Simulation summary

- nickel tantalate in P321: r²SCAN+U V/N 11.0 Å^3/atom; vs observed: NiTa2O6 (P42/mnm): volume 11.33 Å³/atom (diffraction)
- BaYAuTe$_3$ in Cmcm: r²SCAN+rVV10 magnetic moment per atom 0.00 μB per atom
- Bi31MoAs16S32 in Pm: DFT-HSE06 computed E$_g$ 0.69 eV
- crocoite (lead(II) chromate): DFT-r2SCAN computed E$_g$^dir 2.14 eV; vs observed: band gap 2.3 eV (monazite, monoclinic P21/n, optical absorption)
- LiSn$_4$Se$_8$ in R$\bar{3}$m, (10$\bar{1}$7) slab: DFT-r2SCAN surface energy per unit area 0.27 J/m^2
- indium pyrosilicate in P2$_1$/c: DFT-HSE06 computed E$_g$ 4.68 eV
- Zr$_3$Pt$_2$CuIn$_2$Sb in Cm, (310) slab: DFT-r2SCAN (remark: may be polar) surface energy per unit area 1.79 J/m^2
- Co$_5$Si$_3$ in P6$_3$/mcm: DFT-r2SCAN heat of formation -0.31 eV/atom
- SrCa$_3$Mn$_8$O$_{16}$ in P1: r²SCAN+U V/N 11.0 Å^3/atom
- Mg$_{12}$Zn$_3$TcTe$_{16}$ in I$\bar{4}$3m: DFT-r2SCAN (remark: the magnetic order is undecided) maximum local magnetic moment 3.57 μ_B, magnetization 0.06 T, energy by which FM order is favored over the best competing order -1 meV per magnetic atom
- Y$_2$Al$_{25}$N$_{27}$ in F222: DFT-HSE06 computed E$_g$ 3.71 eV
- Np$_4$Zr$_5$C$_5$N$_4$ in I4/mmm: DFT-r2SCAN magnetic moment per atom 0.00 μB per atom
- Cu$_{16}$Si$_7$As$_2$Se$_{23}$ in P1, (001) slab: DFT-r2SCAN surface energy per unit area 0.34 J/m^2
- KNbTe2 in P63/mmc, (11-20) surface: r²SCAN+rVV10 ionization potential (IP) 3.69 eV
- 2H-AuAlO$_2$ in P6$_3$/mmc: r²SCAN+rVV10 heat of formation -2.12 eV/atom
- Tl3VO4 in Imm2, (110) surface: r²SCAN+rVV10 surface energy per unit area 0.40 J/m^2
- orthorhombic palladium disulfide: r²SCAN+rVV10 shear modulus 27 GPa, tensile modulus 69 GPa
- GaAlN$_2$ in Pmc2$_1$: r²SCAN+rVV10 ρ$_{calc}$ 4.78 g/cm³, E$_{compound}$ − E$_{competing}$ phases 3 meV atom⁻¹, cohesive energy 5.28 eV/atom
- ScTi6N9 in R-3, interstitial He: DFT-r2SCAN binding energy (BE) of one additional He atom -0.65 eV, volume occupied by a single inserted He atom 2.6 Å³, change in total magnetization of the cell upon insertion of one He atom 0.00 μ_B
- LaLuSe3 in Cmcm, (011) surface: r²SCAN+rVV10 ionization potential (IP) 5.93 eV
- RbReF$_6$ in R$\bar{3}$: DFT-HSE06 computed E$_g$^dir 1.97 eV, computed fundamental gap including spin–orbit effects 1.93 eV
- Zn$_2$InSbN$_4$ in Pmn2$_1$, (010) slab: r²SCAN+rVV10 ionization potential (IP) 5.71 eV
- Y11AuGa20O48 in C2: r²SCANh V/N 11.6 Å^3/atom
- TiB$_2$O$_5$ in Pbcn, (001) slab: DFT-r2SCAN surface energy per unit area 0.60 J/m^2